Computed values

Within hybrid DFT (HSE06), Ba2IrH5 (I4mm) (remark: doubtful) is found to have a hole mass (harmonic mean over directions) of 1.454 m_e.
MgZnO2 (P-4m2) (+2% biaxial strain in the (001) plane) was studied in vdW-DF-C09, where its calculated band gap equals 1.77 eV. In experiments on Mg0.5Zn0.5O (alloy), the band gap is 4.5 eV (film, metastable solid solution).
Within DFT-PBEsol, Ir2C (Pnnm) is found to have a lowest optical phonon at the zone centre (negative if imaginary) of 82.35 cm⁻¹.
Within optPBE-vdW, Sc3In2GaN6 (P3m1) is found to have a bulk modulus of 132 GPa.
Si3CGe2 (I-4m2) (-1.2% uniaxial strain along [110]) was studied in BLYP, where its density of states within about 0.2 eV of the Fermi level equals 0.050 states/eV per atom, its energy relative to the unstrained cell equals 1.107 meV/atom and its uniaxial stress, positive in tension equals -1.571 GPa.
Mg2SeTe (R-3m) was studied in PET-MAD-S 1.6+D3(BJ) (machine-learned potential), where its lowest optical phonon at the zone centre (negative if imaginary) equals 86.23 cm⁻¹, its mean lattice thermal conductivity at 300 K equals 3.454 W/(m K), its lattice thermal conductivity across the c axis at 300 K equals 3.369 W/(m K), its lattice thermal conductivity along the c axis at 300 K equals 3.625 W/(m K) and its mean lattice thermal conductivity at 300 K with a single isotope of each element equals 3.511 W/(m K).
NbRh (P4/mmm) (+1.6% biaxial strain in (100), no Poisson relaxation) was studied in DFT (r2SCAN) (remark: without LO-TO splitting), where its top optical phonon equals 200 cm-1.
ZrSn2S5Se (P3m1) (-1.6% biaxial strain in the (0001) plane) was studied in PET-OMat-S+D3(BJ) (machine-learned potential), where its volume equals 22.4 Å³/atom.
CoPt5 (P-62m) was studied in hybrid DFT (HSE06) (remark: doubtful: the run may have ended in a false, metastable or unconverged electronic or spin state), where its lowest optical phonon at the zone centre (negative if imaginary) equals -319.9 cm⁻¹.
KRb2BiF6 (R3) was studied in DFT-PBEsol, where its volume equals 21.6 Å³/atom. In experiments on KRb2BiF6 (Fm-3m), the volume is 20.56 Å³/atom (diffraction).
ScTaP2 (R-3m) was studied in TM, where its volume equals 16.8 Å³/atom.
Within HISS, RuPtCuAl (F-43m) is found to have a volume of 13.2 Å³/atom.
Within hybrid DFT (HSE06), Cd5Se3Te2 (R3m) (-1.5% [0001] uniaxial strain) is found to have a calculated band gap of 1.04 eV. When CdSe0.6Te0.4 (hexagonal, P63mc) is measured, the band gap is 1.55 eV (film, optical absorption).
Within rVV10, Pt3SeS3Te2 (P3m1) (+2.4% biaxial strain in the (0001) plane) (remark: without LO-TO splitting) is found to have a top optical phonon of 270 cm-1.
Within DFT (LDA), In2GaAlP4 (Cm) (-3.6% equibiaxial strain in (100)) is found to have a volume of 21.1 Å³/atom.
Within hybrid DFT (HSE06), beta-cristobalite silicon dioxide (I-42d) is found to have a calculated band gap of 7.59 eV. When SiO2 (quartz, P3121) is measured, the band gap is 9.0 eV (approximate).
Within DFT-PBEsol, AgAuCaGeTe4 (I-4) is found to have a volume of 32.9 Å³/atom.
Within DFT (r2SCAN), VTiTaO6 (P42nm) is found to have a net moment of 0.22 μB/atom.
Within GW (G0W0 from r2SCAN), Cd2Be3S3Se2 (Imm2) (remark: doubtful: differences from other cells or methods may come from unequal k-meshes, smearings or other settings) is found to have a calculated smallest direct gap of 3.018 eV.
reidite (ZrSiO4) (I41/a) (+1.6% biaxial strain in the (001) plane) was studied in hybrid DFT (HSE06), where its calculated band gap equals 5.90 eV. In the lab, unstrained ZrSiO4 (body-centred tetragonal, I41/amd) shows a band gap of 6.5 eV (approximate).
Cu3Co4Ge2 (P-3m1) was studied in r2SCAN+rVV10, where its volume equals 11.3 Å³/atom.
Within vdW-DF3-opt2, Ag3AuSe2 (R32) is found to have an energy of formation of 0.02 eV/atom. As measured, Ag3AuSe2 (I4132) has a formation enthalpy of -77 kJ/mol (at 298 K, by galvanic cell measurements).
VCu2 (Cmcm) was studied in hybrid DFT (HSE06), where its energy of formation equals 0.22 eV/atom.
ZrNiSi (P-62m) was studied in MACE-MPA-0 (machine-learned potential), where its shear modulus (Hill average) equals 82.04 GPa, its Young's modulus (Hill average) equals 211.7 GPa, its elastic constant C11 equals 238.0 GPa, its elastic constant C12 equals 122.5 GPa, its elastic constant C13 equals 131.4 GPa and its elastic constant C33 equals 269.8 GPa.
Ag2ZnPbTe4 (I-42m) was studied in DFT (LDA), where its density of states within about 0.2 eV of the Fermi level equals 0.314 states/eV per atom.
Within DFT-PBEsol, Nb4AsP3 (Pmm2) is found to have a bulk modulus of 196 GPa.
Within DFT-PBEsol, Pb5S2Se3 (I4/mmm) is found to have a calculated smallest direct gap of 0.151 eV.
BeCd2S2Se (I-4m2) was studied in DFT (r2SCAN), where its elastic Debye temperature equals 255.2 K.
WC-type tantalum mononitride (+1.5% equibiaxial strain in (10-10)) was studied in DFT-PBEsol, where its density of states within about 0.2 eV of the Fermi level equals 0.032 states/eV per atom, its energy relative to the unstrained cell equals 11.74 meV/atom and its mean in-plane stress, positive in tension equals 11.64 GPa.
Within HISS, Sb3GaS4Te2 (Cm) (in the In3GaS4Te2 lattice) (remark: doubtful) is found to have a calculated smallest direct gap of 0.472 eV.
Within rSCAN, BaMgTl3 (I-4m2) is found to have a calculated band gap of 0.00 eV.
CsCuSe (Cmcm) (+2.4% uniaxial strain along [100]) was studied in hybrid DFT (HSE06), where its calculated smallest direct gap equals 2.728 eV, its energy relative to the unstrained cell equals 1.075 meV/atom and its uniaxial stress, positive in tension equals 0.382 GPa.